Calculated properties

Within GGA-PBEsol, LaSb2FeO6 in R3, rhombohedral (at p = 2.5 GPa) is found to have a magnetic moment per atom of 0.5 μB/atom.

Within HSE06@PBE, the zirconium sulfide ZrS2 in P2_1/c, monoclinic (uniaxial strain ε = -0.75% along [001]) is found to have a calculated VBM–CBM gap of 1.6 eV. In the lab, unstrained ZrS2 (1T octahedral layered, P-3m1) shows a band gap of 1.68 eV.

CsLuC2O6 in C2/c, monoclinic (uniaxial strain ε = -2% along [100]) was studied in GGA-PBE, where its electron effective mass m* equals 1.01 m_0.

A sheet of SnGeSe2 was studied in LDA (remark: without LO-TO splitting), where its maximum zone-center phonon frequency (no LO-TO splitting) equals 224 1/cm.

the palladium platinum nickel oxide PdPtNi2O4 in C2/m, monoclinic was studied in MACE-MPA-0 (machine-learned potential), where its lowest zone-center optical phonon frequency (negative if imaginary) equals 71.57 1/cm.

beta-CoGa was studied in GGA-PBE, where its N(E) within ~0.2 eV of E_F equals 0.625 states/eV per atom, its Fermi-surface average of v_F equals 2.517 10⁵ m/s, its direction-averaged ω_p equals 4.092 eV and its ρ_0λ averaged over transport directions equals 14.28 10⁻¹⁶ Ω m².

ordered Ba0.5Sr0.5TiO3 in Cm, monoclinic (under +1.5% shear between [100] and [010]) was studied in GGA-PBEsol, where its E_strain equals 0.253 meV per atom and its tangential stress equals 0.466 GPa.

the potassium lanthanum chromium oxide KLaCrO4 in I4mm, tetragonal (same cell size and shape as KLaMoO4) was studied in GGA-PBE, where its magnetic moment per atom equals 0.3 μB/atom.

BaTiO2S in P4/mmm, tetragonal (same cell size and shape as PbTiO2S) was studied in r²SCAN, where its electron effective mass m* equals 0.45 m_0.

Within PBEsol+SOC, a two-dimensional (2D) nanosheet of tantalum molybdenum telluride TaMo3Te8 is found to have a vacuum work function of 4.9 eV.

Within GGA-PBE, PbHgSSe in Pmm2, orthorhombic is found to have an E_form of -0.2 eV/atom.

Au4InBi intermetallic in P-6m2, hexagonal was studied in PET-OMat-S (machine-learned potential), where its E_form equals 0.0 eV/atom.

Ti3GeO8 in Cmmm, orthorhombic (ε_biax = -1.2% in the (010) plane) was studied in GGA-PBE, where its electron effective mass m* equals 0.86 m_0.

MnFe2Pt intermetallic in Pmm2, orthorhombic (uniaxial strain ε = +1.5% along [010]) was studied in GGA-PBE, where its average lateral strain equals -0.523 %.

ordered CdS0.5Te0.5 in P3m1, trigonal (uniaxial strain ε = +0.5% along [11-20]) was studied in Stillinger-Weber (force field), where its V/N equals 29 A^3/atom.

černýite (Cu2CdSnS4) (ε_biax = -2.4% in the (001) plane) was studied in r²SCAN, where its out-of-plane strain normal to (001) equals 3.186 %.

CdTe5 in Pmna (-0.5% uniaxial strain along [010]) was studied in PBEsol+D3(BJ), where its N(E) within ~0.4 eV of E_F equals 0.510 states/eV per atom.

Within MACE-MPA-0 (machine-learned potential), Hf3Ti3PtAl2 intermetallic in Amm2, orthorhombic is found to have an E_form of -0.4 eV/atom.

Within PET-OMat-S (machine-learned potential), TiNbAl6 intermetallic in Cmmm, orthorhombic (remark: without LO-TO splitting) is found to have a maximum zone-center phonon frequency (no LO-TO splitting) of 373 1/cm.

ordered Nb0.5Ta0.5VSi2 in Pmm2, orthorhombic was studied in GGA-PBEsol, where its N(E) within ~0.2 eV of E_F equals 0.417 states/eV per atom.

alpha-Si3N4 in P31c (-2.4% uniaxial strain along [11-20]) was studied in PET-OMat-S (machine-learned potential), where its E_strain equals 6.443 meV per atom and its tension-positive uniaxial stress equals -8.108 GPa.

Within PW91, MnIr2NiAl4 intermetallic in Cmmm, orthorhombic (same cell size and shape as MnCo2NiAl4) is found to have a magnetic moment per atom of 0.1 μB/atom.

Within vdW-DF-C09, KLaSiS4 in P2_1/m, monoclinic is found to have a V/N of 24 A^3/atom.

thortveitite-type Mn2P2O7 (at p = 3 GPa) was studied in GGA-PBE, where its harmonic average of the effective mass of holes over crystal directions equals 1.535 m_0 and its maximum spin magnetic moment on a single atom equals 4.526 μB.